Computed values

DFT-LDA predicts that AgCNS (Pnnm, orthorhombic) (-0.75% biaxial strain in the (001) plane) has a mean atomic volume of 18.2 Å3/atom. Measurements on unstrained AgCNS (Pnnm) find a volume of 20.16 Å³/atom (diffraction).